First-principles data

Task: estimate the r2SCAN0 result for Sc₂InAlN₄ (Pmmm) ((001)-plane biaxial strain: +0.75%).
Answer: calculated band-gap energy 3.05 eV

Task: estimate the optB88-vdW result for 2H-tungsten diselenide (-3.6% uniaxial deformation along [0001]).
Answer: mean atomic volume 20.8 Å3/atom
Measurements on unstrained WSe2 (P63/mmc) find a volume of 20.15 Å³/atom (diffraction).

Q: What does LDA+SOC give for hexagonal diplatinum silicide (+3% uniaxial deformation along [11̄00])?
A: The calculated band-gap energy is 0.00 eV.

Q: What does DFT-LDA give for ordered W₀.₂₅Mo₀.₇₅Co (P6̄m2) (remark: doubtful: it includes the strain energy of another functional's geometry)?
A: The formation energy is 0.20 eV atom⁻¹.

Task: estimate the GGA-PBE result for Ta₂WMoS₈ (Pmm2) (remark: doubtful: it includes the strain energy of another functional's geometry).
Answer: formation energy -0.94 eV atom⁻¹

Task: estimate the GGA-PBE result for ordered Cd₀.₅Hg₀.₅S (P4̄m2).
Answer: formation energy -0.51 eV atom⁻¹

Q: What does GGA-PBE give for Sr₂ZrRuO₆ (I4/m) (+1% uniaxial deformation along [001])?
A: The net magnetic moment μ is 0.20 μB per atom.

Q: What does rSCAN give for Pb₂ZrSnO₆ (Fm3̄m)?
A: The formation energy is -2.18 eV atom⁻¹.

Q: What does GGA-PBEsol give for cesium dichloroiodide (R3̄m)?
A: The calculated smallest valence-to-conduction band gap at the same k-point is 2.503 eV.

Q: What does PBE+D3(BJ) give for ZnZrI₆ (R3)?
A: The m_e* is 0.64 m₀.

Q: What does PET-OMat-S (machine-learned potential) give for ordered Hf₀.₅Zr₀.₅O₂ (Cmmm) (-0.8% uniaxial deformation along [001])?
A: The strain energy is 0.885 meV/atom and the uniaxial stress (tension positive) is -2.824 GPa.

Q: What does PET-OMat-S (machine-learned potential) give for Ge5Sn3 (P3m1) (-3% biaxial strain in the (11-20) plane, other dimensions held)?
A: The strain energy is 19.92 meV/atom and the average in-plane stress (tensile positive) is -3.979 GPa.